First-principles data

When Cs$_2$SrMg$_2$S$_4$ [C2/m] is calculated with r2SCAN, the Mg-site bond length averaged over the 4 nearest neighbours is 2.477 Å.
We ran GLLB-SC on Ti3Pt3GeSi2 [Imm2] (remark: doubtful) and found that its conduction-band effective mass is 0.57 m_0.
When CsNaMoCl6 [P312] (-1.2% biaxial strain in the (0001) plane) is calculated with MACE-MPA-0 (machine-learned potential), the mean atomic volume is 35 Å^3/atom.
When Au$_2$CrO$_2$ [P$\bar{3}$m1] ((0001) biaxial strain, ε = +1%) is calculated with LDA, the electron spin polarization in an energy window around E$_F$ is 87.56 % and the largest atomic spin magnetic moment is 2.524 μ_B.
When lithium orthoniobate [C2/m] is calculated with HSE06, the enthalpy of formation is -2.4 eV atom⁻¹.
We ran PBEsol on TaNbMo2 [C2/m] (remark: without LO-TO splitting) and found that its highest Γ-point phonon frequency is 249 cm^-1.
We ran HISS on AlPO4 [P21] (+2.4% biaxial strain in the (001) plane) (remark: without LO-TO splitting) and found that its highest Γ-point phonon frequency is 1310 cm^-1.
We ran vdW-DF3-opt1 on NaMg$_3$ZnPAs$_2$ [Pmm2] and found that its enthalpy of formation is -0.5 eV atom⁻¹.
When TaRh$_2$Cu [P4/mmm] is calculated with PBEsol, the mean atomic volume is 14 Å^3/atom.
When NaGaSi [P6$_3$/mmc] is calculated with rSCAN, the mean atomic volume is 23 Å^3/atom.
When TaPt$_2$ [I4/mmm] is calculated with mTASK, the density of states within about 0.2 eV of the Fermi energy is 0.338 states/eV per atom and the mean Fermi velocity ⟨v$_F$⟩ is 6.164 10⁵ m/s.
We ran EAM (force field) on Ta3W2Mo [P4/mmm] and found that its minimum optical phonon frequency ω$_{min}$ at the Γ point (imaginary modes negative) is 79.56 cm^-1.
We ran PBEsol on Pb$_3$CdS$_2$Se$_2$ [R3m] (under uniaxial strain of -3% in the [11$\bar{2}$0] direction) and found that its E$_{strain}$ is 4.190 meV per atom and its tension-positive uniaxial stress is -1.774 GPa.
We ran MACE-MPA-0 (machine-learned potential) on ZrTaP [P$\bar{6}$2m] and found that its enthalpy of formation is -1.0 eV atom⁻¹.
When Sr$_3$Sc$_2$O$_5$S [P4/mmm] is calculated with PBEsol, the modulus of rigidity (Hill average) is 27.48 GPa, the polycrystalline Young's modulus (Hill) is 74.95 GPa, the stiffness matrix element C11 is 179.9 GPa, the stiffness matrix element C12 is 103.0 GPa and the stiffness matrix element C13 is 50.69 GPa.
We ran r2SCAN on Al3N2As [P3m1] and found that its density of states within about 0.4 eV of the Fermi energy is 0.089 states/eV per atom.
When BiSbTe$_2$S [P2/m] is calculated with MACE-MPA-0+D3(BJ) (machine-learned potential), the mean atomic volume is 30 Å^3/atom.
We ran EAM (force field) on PdCu$_7$ [Fm$\bar{3}$m] (remark: without LO-TO splitting) and found that its highest Γ-point phonon frequency is 271 cm^-1.
We ran HSE06 on BaSr$_2$NiS$_2$O$_2$ [P1] and found that its largest atomic spin magnetic moment is 1.506 μ_B.
When Cs4Pt2S2TeSe [Cm] (at 8 GPa) is calculated with r2SCAN+D3(BJ)-ATM, the mean high-frequency relative permittivity is 6.392 and the mean long-wavelength refractive index is 2.528.
We ran r2SCAN on CdSiPBi [I2$_1$2$_1$2$_1$] (+2.4% strain along the [010] axis, no transverse cell relaxation) and found that its minimum optical phonon frequency ω$_{min}$ at the Γ point (imaginary modes negative) is 39.34 cm^-1.
When Ta$_5$Rh [C2/m] is calculated with PET-OMat-S (machine-learned potential), the mean atomic volume is 17 Å^3/atom.
When SrMgAu2Ga2 [P-3m1] is calculated with PBEsol, the minimum optical phonon frequency ω$_{min}$ at the Γ point (imaginary modes negative) is 57.59 cm^-1, the phonon-limited basal-plane resistivity at 300 K is 10.69 uOhm cm, the phonon-limited resistivity along the c axis at 300 K is 85.97 uOhm cm, the electron-phonon mass enhancement parameter λ is 0.403 and the electron MFP at 300 K is 9.612 nm.
We ran HSE06 on ordered Cs$_{0.5}$Rb$_{0.5}$SrAs [P4mm] and found that its theoretical energy gap is 1.4 eV.
We ran LDA on ScAgSn$_2$ [P4/mmm] and found that its density of states within about 0.2 eV of the Fermi energy is 0.509 states/eV per atom.
When Zr$_3$Ti$_3$Ge$_2$P [P$\bar{6}$2m] is calculated with MACE-MPA-0 (machine-learned potential), the modulus of rigidity (Hill average) is 88.56 GPa, the polycrystalline Young's modulus (Hill) is 220.7 GPa, the stiffness matrix element C11 is 260.8 GPa, the stiffness matrix element C12 is 93.99 GPa, the stiffness matrix element C13 is 99.06 GPa and the stiffness matrix element C33 is 205.8 GPa.
We ran optB88-vdW on Sc$_3$Bi$_2$Se [Immm] and found that its enthalpy of formation is -1.1 eV atom⁻¹.
When ordered Cd$_{0.5}$Mg$_{0.5}$S$_{0.5}$Se$_{0.5}$ [R3m] ((0001) biaxial strain, ε = -0.75%) is calculated with PBEsol, the E$_{strain}$ is 0.818 meV per atom and the average in-plane stress (σ$_{xx}$ + σ$_{yy}$)/2 (tensile > 0) is -0.694 GPa.
We ran HSE06 on 2H-copper aluminum oxide [P6$_3$/mmc] ((10$\bar{1}$0) biaxial strain, ε = +0.8%) and found that its lattice parameter c is 11.38 Å, its density ρ is 5.048 g/cc, its nearest-neighbor distance averaged over all atoms is 1.883 Å, its shortest O nearest-neighbour distance is 1.876 Å, its maximum first-shell O–neighbour separation r$_{max}$ is 1.919 Å and its ε$_{zz}$ (z normal to the (10$\bar{1}$0) plane) is -0.416 %. Experiment gives unstrained CuAlO2 (P63/mmc) a = 2.858, c = 11.293 Å (diffraction). Experiment gives unstrained CuAlO2 (rhombohedral, R-3m) a density of 5.104 g/cm³ (X-ray).
When strontium carbonate [Imm2] is calculated with rSCAN, the conduction-band effective mass is 0.60 m_0.
When Rh$_2$Cu$_3$ [R$\bar{3}$m] (lattice parameters set to Au$_2$Cu$_3$ values) is calculated with HSE06, the magnetic moment per atom is 0.5 μ_B/atom.
When Ti$_4$W [I4/m] is calculated with EAM (force field), the mean atomic volume is 17 Å^3/atom.